Simulation summary

## Zn3O2Se (P21/c)
r2SCAN+rVV10 results
cell volume per atom: 14.9 Å^3/atom

## RuCrBa2O6 (P63mc)
r²SCAN results
cell volume per atom: 13.3 Å^3/atom

## RuNb2O7 (P21/c)
r2SCAN+rVV10 results
cell volume per atom: 11.4 Å^3/atom

## AlO4N (Cmme)
r2SCAN+rVV10 results
cell volume per atom: 10.4 Å^3/atom

## ScLa2N3 (Pnma)
r²SCAN results
cell volume per atom: 16.0 Å^3/atom

## Cu5TeS4 (P-3m1)
HSE06+D3 results
cell volume per atom: 17.4 Å^3/atom

## Mn2AlGe2 (Cmce)
r²SCAN results
cell volume per atom: 14.5 Å^3/atom

## MgBaTe2 (Fdd2)
HSE06 results
cell volume per atom: 38.0 Å^3/atom

## Rh2MgCaO5 (P63/mmc)
r²SCAN results
cell volume per atom: 11.2 Å^3/atom

## Zr3O (Imma)
r²SCAN results
cell volume per atom: 18.0 Å^3/atom
measured: Zr3O (R-3c): volume 17.83 Å³/atom (diffraction)

## Ca3Co2O5 (C2/m)
r2SCAN+U results
cell volume per atom: 12.0 Å^3/atom

## Co2TaZr (P21/m)
PBEsol results
cell volume per atom: 14.7 Å^3/atom